Simulation summary

CaBeGe in P4/nmm was studied in r²SCAN+rVV10, where its average volume per atom equals 18.4 Å3/atom.

Within r²SCAN+rVV10, AlCuLi2 in #131 is found to have an average volume per atom of 13.8 Å3/atom.

AgI2 in #12 was studied in r²SCAN+rVV10, where its average volume per atom equals 36.3 Å3/atom.

Within DFT (r2SCAN), AuBi2 in Pa-3 is found to have an average volume per atom of 28.3 Å3/atom.

Within r²SCAN+rVV10, La2O4Zn in #139 is found to have an average volume per atom of 14.5 Å3/atom.

O8Sr3Ta2 in #6 was studied in DFT (r2SCAN), where its average volume per atom equals 15.3 Å3/atom.

Rb3V5O14 in P31m was studied in DFT (r2SCAN), where its average volume per atom equals 16.5 Å3/atom. In experiments on it, the volume is 15.78 Å³/atom (293 K, diffraction).

Within rev-vdW-DF2, BaFI2 in #129 is found to have an average volume per atom of 34.3 Å3/atom.